First-principles data

ThRh2 (space group P63/mmc, #194) | r²SCAN | calculated band-gap energy 0.00 eV
MgAl2Si2 (space group I-42d, #122) | r²SCAN | r2SCAN-calculated ε_inf 14.76
KLaPd4 (space group F-43m, #216) | r²SCAN | E_form -0.54 eV/atom
AuAsTe (space group Pca21, #29) | HSE06 | calculated minimum direct band gap 0.92 eV
YPaPt4 (space group Cmcm, #63) | r²SCAN | volume per atom 19.5 A^3/atom
AcMg2 (space group P63/mmc) | r²SCAN | ρ_calc 4.98 g/cm³ | energy above the convex hull of competing phases 12 meV atom⁻¹ | cohesive energy E_c 2.45 eV/atom | DOS at E_F 1.01 per eV per atom
Hg2Cd (space group I4/mmm) | r2SCAN+rVV10 | volume per atom 22.8 A^3/atom
TlInSe2 (space group R3m) | r2SCAN+rVV10 | magnetic moment per atom 0.00 μB per atom
RbSrBeF5 (space group P3m1, #156) | TASK | calculated direct–fundamental bandgap difference (TASK) 0.02 eV
Sc3Ga5O12 (space group Pc, #7) | r²SCAN | volume per atom 11.1 A^3/atom
GaPBr (space group P-3m1) | r2SCAN+rVV10 | separation ΔE between the top valence band and the next lower band at the hole band edge 0.00 eV | minimum energy separation to the next conduction band for states near the CBM 1.01 eV | minimum energy spacing between the highest and second-highest valence bands near the band edge 0.00 eV | absolute CBM offset between spin channels 0.00 eV | energy separation between the VBM and the opposite-spin valence band edge 0.00 eV | electron effective mass averaged in the layer plane 0.16 m0
TiMoH4 (space group P4/mmm, #123) | r²SCAN | E_form -0.26 eV/atom
In2MoS2 (space group P3m1, #156), wavelength: 633, thickness: 10 | r2SCAN+rVV10 | lowest plasma energy ħω_p over all polarisations 0.24 eV | intermediate-to-maximum principal plasma frequency ratio 1 | reflectance at 633 nm 69 % | LSPR quality factor −ε′/ε″ (λ = 633 nm) 1.15 | color coordinate L* 78 | CIELAB red–green component 13
alpha-strontium aluminate | HSE06 | calculated band-gap energy 5.95 eV [measured: band gap = 6.5 eV]
RbLi4Sb4 (space group Immm, #71) | r2SCAN+rVV10 | volume per atom 24.0 A^3/atom
LuHfAu4 (space group P4/mmm) | linear response in PBEsol | λ 0.18
Li2ZrN2 (space group P-3m1) | r2SCAN+rVV10 | E_form -1.35 eV/atom
CaPb2Cl6 (space group P-62m) | vdW-DF-cx | magnetic moment per atom 0.00 μB per atom
Be3ZnPo4 (space group I-42m) | r2SCAN, of the electrons alone | n 2.998 | linear birefringence 0.020
magnesium indium telluride (space group P-42m, #111) | r2SCAN with independent particles and rev-vdW-DF2's gap, where absorption reaches 1 per μm | threshold energy hν for an absorption coefficient of 1 per micron 0.93 eV
YAg2Hg (space group Pmmn) | r2SCAN+rVV10 | charge-current spin polarization P_j (majority spin positive) 0.0 % | rms Fermi velocity 5.34 10⁵ m/s | smallest principal plasma frequency 3.64 eV | ρ × λ 15.4 10⁻¹⁶ Ω m² | resistivity × electron MFP, best axis 11.7 10⁻¹⁶ Ω m² | resistivity × electron MFP, worst axis 20.2 10⁻¹⁶ Ω m²
silver bismuth sulfide (space group R-3m, #166) | r2SCAN with spin-orbit coupling | r²SCAN spin-splitting energy ΔE at the VBM 0.000 meV | valence-band-edge Rashba constant calculated with r²SCAN 0.00 eV Å | spin splitting at the bottom of the conduction band with the r2SCAN meta-GGA 0.000 meV | r2SCAN Rashba coefficient α_R at the CBM 0.00 eV Å | r2SCAN VBM valley splitting 0.000 meV
lithium perrhenate (space group C2/m, #12) | r²SCAN | ε_∞ 2.82 | minimum optical phonon frequency at q = 0 -44 1/cm | highest Γ-point phonon frequency including LO–TO splitting 1027 1/cm
Na2GeTeO6 (space group P-31c, #163) | r²SCAN | magnetic moment per atom 0.00 μB per atom